{"compound": "NaFeO3", "space_group": "R-3", "method": "r²SCANh", "atomic volume [A^3/atom]": 11}
{"compound": "sodium tantalum oxide (NaTaO2)", "space_group": "P63/mmc, #194", "method": "HISS", "calculated minimum vertical band gap [eV]": 2.942}
{"compound": "Zn7S6Te", "space_group": "Imm2, #44", "method": "PET-OMAD-S (machine-learned potential)", "atomic volume [A^3/atom]": 20}
{"compound": "intermetallic Lu5In", "space_group": "P4/mmm, #123", "method": "vdW-DF2", "density of states N(E) averaged over approximately EF ± 0.2 eV [states/eV per atom]": 1.188}
{"compound": "magnesium silver gallium telluride (Mg2AgGaTe4)", "space_group": "I-42m, #121", "system": "+4.5% uniaxial strain along [001]", "method": "AM05", "remark": "without LO-TO splitting", "highest phonon wavenumber at q = 0 (without LO–TO splitting) [cm^-1]": 271}
{"compound": "intermetallic RuAl2", "space_group": "I4/mmm, #139", "method": "PBEsol+DMFT", "largest long-lived d-shell local moment in the paramagnetic state [μ_B]": 0.031, "maximum equal-time d-shell moment [μ_B]": 1.382, "quasiparticle mass enhancement": 1.091}
{"compound": "Sb2Te5", "space_group": "C2/m, #12", "method": "DFT-LDA", "formation energy from the elements [eV atom⁻¹]": 0.0}
{"compound": "intermetallic Ti2PtLiIn2", "space_group": "P-6m2, #187", "method": "r2SCAN meta-GGA", "ρ × λ parallel to the c axis [10⁻¹⁶ Ω m²]": 6.176}
{"compound": "TaSi2", "space_group": "Cmcm", "method": "r2SCAN meta-GGA", "density of states N(E) averaged over approximately EF ± 0.2 eV [states/eV per atom]": 0.368}
{"compound": "barium cadmium fluoride (BaCdF4)", "space_group": "Cmc21, #36", "method": "WC", "formation energy from the elements [eV atom⁻¹]": -3.2}
{"compound": "CdZn3SSe2Te", "space_group": "P1, #1", "system": "+0.8% uniaxial strain along [001]", "method": "DFT (PBEsol)", "remark": "doubtful", "total (electronic + ionic) dielectric constant": 11}
{"compound": "ScInO3", "space_group": "Pna21", "method": "r2SCAN meta-GGA", "frequency of the highest optical mode at Γ in the computed cell [cm^-1]": 631.1}
{"compound": "NbVB4", "space_group": "Pmma", "system": "2 + 2 superlattice", "method": "r2SCAN meta-GGA", "formation energy from the elements [eV atom⁻¹]": -0.7}
{"compound": "Cd5S2Se3", "space_group": "R3m, #160", "system": "+1% biaxial strain in the (0001) plane, other dimensions held", "method": "r²SCANh", "calculated minimum vertical band gap [eV]": 1.571}
{"compound": "ScZn2SbSO5", "space_group": "P1", "method": "SCAN+rVV10", "remark": "doubtful: it includes the strain energy of another functional's geometry", "formation energy from the elements [eV atom⁻¹]": -2.0}
{"compound": "CuAlTe2", "space_group": "I-42d", "system": "-2.4% biaxial strain in the (001) plane, other dimensions held", "method": "PBEsol+D3", "calculated electronic band gap [eV]": 1.4, "experiment": "unstrained CuAlTe2 (I-42d): band gap 2.06 eV"}
{"compound": "barium calcium oxide (BaCaO2)", "space_group": "P63/mmc, #194", "method": "r²SCAN+D3(BJ)-ATM", "formation energy from the elements [eV atom⁻¹]": -3.0}
{"compound": "Ge6SiC", "space_group": "R3m, #160", "system": "+0.5% uniaxial strain along [0001]", "method": "HISS", "density of states N(E) averaged over approximately EF ± 0.2 eV [states/eV per atom]": 0.039, "strain-induced change in total energy [meV atom⁻¹]": 0.353, "uniaxial stress (+ tensile, − compressive) [GPa]": 1.127}
{"compound": "NaLuSSe", "space_group": "R-3m, #166", "method": "r²SCAN+D4", "formation energy from the elements [eV atom⁻¹]": -1.8}
{"compound": "intermetallic Cr2NiAu3Pd2", "space_group": "Fmmm, #69", "method": "DFT (PBEsol)", "theoretical density [g cm⁻³]": 13.59, "average distance from each atom to its closest neighbor [Å]": 2.735, "a-axis length [Å]": 7.736, "length of lattice vector b [Å]": 7.738, "unit-cell parameter c [Å]": 7.892, "mean separation ⟨d⟩ between gold and its 12 closest neighbors [Å]": 2.754}
{"compound": "chromium iron iridium nitride (Cr3Fe3Ir2N2)", "space_group": "Fmmm, #69", "method": "PET-OMat-S (machine-learned potential)", "Debye temperature from elastic wave velocities [K]": 468.4}
{"compound": "copper gallium tungsten oxide (CuGaW2O6)", "space_group": "R3, #146", "method": "MS0", "density of states N(E) averaged over approximately EF ± 0.2 eV [states/eV per atom]": 0.513}
{"compound": "FeNiCu2", "space_group": "P4mm", "method": "DFT (PBEsol)", "remark": "without LO-TO splitting", "highest phonon wavenumber at q = 0 (without LO–TO splitting) [cm^-1]": 289}
{"compound": "intermetallic TiTaNbAl", "space_group": "F-43m, #216", "system": "on the lattice of TiTaMoAl", "method": "SCAN", "density of states N(E) averaged over approximately EF ± 0.2 eV [states/eV per atom]": 0.803, "mean magnitude of the group velocity on the Fermi surface [10⁵ m/s]": 3.256}